{"formula": "NbW2Ta", "sg": "Immm, #71", "xc": "PBEsol", "density of states within about 0.4 eV of the Fermi energy [states/eV per atom]": 0.726, "maximum zone-centre vibrational frequency of the computational cell [cm⁻¹]": 255.8}
{"formula": "Be2C3", "sg": "Pnnm", "xc": "MACE-MPA-0+D3(BJ) (machine-learned potential)", "remark": "doubtful: it relaxed to a cell whose proportions differ from the given one's by over 8%; without LO-TO splitting", "highest phonon wavenumber at q = 0 (without LO–TO splitting) [cm⁻¹]": 1520}
{"formula": "Li2Ta2SeS3", "sg": "P3m1", "case": "-1.5% uniaxial strain along [1-100]", "xc": "r²SCAN", "remark": "without LO-TO splitting", "highest phonon wavenumber at q = 0 (without LO–TO splitting) [cm⁻¹]": 455}
{"formula": "Cu3SrO4", "sg": "Cmmm, #65", "case": "[010] axis strained uniaxially by -1.5%", "xc": "HSE06", "remark": "doubtful", "calculated band-gap energy [eV]": 2.7}
{"formula": "InGaAl2Sb2As2", "sg": "Cm", "case": "+3.6% uniaxial strain along [010], other dimensions held", "xc": "M06-2X", "calculated minimum direct energy gap [eV]": 3.190}
{"formula": "MoFr2OI5", "sg": "I4mm, #107", "xc": "HISS", "remark": "not the ground state", "magnetization M [Bohr magnetons per atom]": 0.1}
{"formula": "ZnCdMg6O8", "sg": "P4/mmm, #123", "xc": "HSE06", "calculated band-gap energy [eV]": 3.0}
{"formula": "B3N2P", "sg": "I-4m2, #119", "xc": "PBEsol", "remark": "without LO-TO splitting", "highest phonon wavenumber at q = 0 (without LO–TO splitting) [cm⁻¹]": 1035}
{"formula": "Ac2O3", "sg": "P-3m1, #164", "case": "under an applied pressure of 4 GPa", "xc": "HSE06", "calculated minimum direct energy gap [eV]": 5.309}
{"formula": "NiPt2Ti", "sg": "I-4m2, #119", "xc": "N12", "volume per atom [Å3/atom]": 14}
{"formula": "Ru2VTa", "sg": "P4/mmm, #123", "case": "fixed ZrVRu2 cell", "xc": "HSE06", "density of states within about 0.2 eV of the Fermi energy [states/eV per atom]": 0.444, "spin polarisation near the Fermi level [%]": 68.49, "largest atomic spin magnetic moment [μ_B]": 1.881}
{"formula": "ZrHfN2", "sg": "Pmma, #51", "xc": "r²SCAN", "volume per atom [Å3/atom]": 12}
{"formula": "In2Pd3Sc2", "sg": "R-3m, #166", "xc": "PBEsol", "resistivity ρ at 300 K [micro-ohm cm]": 26}
{"formula": "Al4P3Sb", "sg": "R3m, #160", "case": "[0001] axis strained uniaxially by -1.2%", "xc": "r²SCAN", "lowest Γ-point phonon frequency excluding acoustic modes (imaginary reported as negative) [cm⁻¹]": 58.02, "directionally averaged lattice thermal conductivity κL at 300 K [W m⁻¹ K⁻¹]": 34.53, "κ_lat ⊥ c at 300 K [W m⁻¹ K⁻¹]": 44.84, "average lattice thermal conductivity of the isotopically pure crystal at 300 K [W m⁻¹ K⁻¹]": 34.88}
{"formula": "Al2CuPt", "sg": "I4/mmm, #139", "xc": "rVV10", "volume per atom [Å3/atom]": 14}
{"formula": "CoVSi", "sg": "P6_3mc, #186", "xc": "PBEsol", "volume per atom [Å3/atom]": 12, "experiment": "CoVSi (Pnma): volume 12.23 Å³/atom (293 K, diffraction)"}
{"formula": "Zn3CdO4", "sg": "P-43m, #215", "case": "fixed MgZn3O4 cell", "xc": "r2SCANh", "calculated band-gap energy [eV]": 1.7, "experiment": "Zn3CdO4 (alloy, P63mc): band gap 2.46 eV (film, near-band-edge luminescence)"}
{"formula": "Rb2CsI3", "sg": "P-3m1, #164", "xc": "PBEsol0", "lowest Γ-point phonon frequency excluding acoustic modes (imaginary reported as negative) [cm⁻¹]": 36.27}
{"formula": "Ba4SeSH4", "sg": "Cmmm, #65", "xc": "optB88-vdW", "bulk elastic modulus [GPa]": 37}
{"formula": "α-CF4", "xc": "r2SCAN+D4", "volume per atom [Å3/atom]": 13, "experiment": "volume 13.32 Å³/atom (diffraction)"}
{"formula": "In2AlPd9", "sg": "Immm, #71", "xc": "r²SCAN", "mean Al–neighbor distance (12 nearest neighbors) [Å]": 2.761}
{"formula": "W4TaHf", "sg": "Cmmm, #65", "xc": "r²SCAN", "volume per atom [Å3/atom]": 17}
{"formula": "VFe2Rh", "sg": "I4/mmm", "xc": "MACE-MPA-0 (machine-learned potential)", "bulk elastic modulus [GPa]": 170}
{"formula": "CdCu2O3", "sg": "Pmmn", "xc": "r²SCAN", "remark": "doubtful: a missing or small moment may come from starting with too little spin, or none", "density of states within about 0.4 eV of the Fermi energy [states/eV per atom]": 0.285}